Experiment gives unstrained CrO4V (Cmcm) a volume of 11.38 Å³/atom (diffraction). PET-OMat-S (machine-learned potential) predicts that orthorhombic CrO4V (-1% [001] uniaxial strain) has an average volume per atom of 12.2 Å³ per atom.